DFT results

compound	space group	system	theory	remark	result	lab value
Sr₂Cu(010) slab	C2/m, monoclinic	8.6 Å thick film	vdW-DF3-opt2	-	N(E) within ~0.2 eV of E_F 0.956 states/eV per atom	-
Z phase (NbCrN)	-	-	rev-vdW-DF2	-	N(E) within ~0.4 eV of E_F 0.396 states/eV per atom	-
ZrMn₂B₂(100) slab	I4/mmm, tetragonal	11.8 Å thick film	HISS	doubtful	work function Φ 4.12 eV	-
ScNbCo₄	F4̄3m, cubic	Pt_Co, 1/16 substitution	r²SCAN+rVV10	-	N(E) within ~0.4 eV of E_F 1.199 states/eV per atom	-
Cu₂HgSiS₃Se(010) slab	Cm, monoclinic	7.8 Å thick film	hybrid DFT (HSE06)	-	calculated E_gap 2.20 eV	-
MgTa2S4	Imm2	neutral S vacancy (4-fold site), 35-atom cell	DFT-PBEsol	-	calculated widest DOS gap near the Fermi level E_F 0.225 eV; calculated electronic gap between occupied and empty levels 0.225 eV	-
Ti₂WNi	Cmmm, orthorhombic	-	PET-OMat-S (machine-learned potential)	-	atomic volume 14.9 Å^3/atom	-
LaYPd₆	P4/mmm, tetragonal	neutral V_Pd (next to 8 Pd and 4 Y), 32-atom supercell, referenced to the pure elements	PET-OMat-S (machine-learned potential)	-	formation enthalpy 1.63 eV	-
MgBrAt	C2/m	sheet, 1 layer	optPBE-vdW	doubtful: it includes the strain energy of another functional's geometry	formation energy from the elements -1.37 eV/atom	-
TaCu₂Zn₃	P4/mmm, tetragonal	-	PET-MAD-S 1.6 (machine-learned potential)	-	atomic volume 13.5 Å^3/atom	-
ordered Ba₀.₅Sr₀.₅Ga₃Al₀.₅In₀.₅	Imm2, orthorhombic	-	DFT-PBEsol	-	E_mix (ref. BaSrGa₆Al₂ and BaSrGa₆In₂, both P4mm) 0.630 meV atom⁻¹	-
Sn₂PtS₅Se	Cm, monoclinic	freestanding sheet, 1 ML	HSE06+D3(BJ)	-	calculated direct band gap 2.692 eV	-
InGaZnO4	R3m	Hf substituting for Ga, 1 in 4	hybrid DFT (HSE06)	-	calculated widest DOS gap near the Fermi level E_F 2.702 eV; calculated electronic gap between occupied and empty levels 0.000 eV	undoped InGaZnO4 (R-3m): band gap 3.27 eV (powder, optical gap)
BiSbSTe2	Cm	sheet, 2 layers	HSE06@PBE	-	calculated E_gap 0.78 eV	-
ZrNi₂Si₂	I4/mmm, tetragonal	Ge_Ni, 1/10 substitution	mBEEF	doubtful: it includes the strain energy of another functional's geometry	energy of substitution 2.14 eV	-
ScZnGaO4	R3m	N substituting for O (next to 3 Sc and 1 Zn), 1 in 16	DFT (r2SCAN)	-	length of lattice vector a 3.282 Å; c-axis lattice parameter 25.71 Å; average distance from the dopant site to its 4 nearest neighbors 2.136 Å; relative variation of the volume per atom 0.613 %	-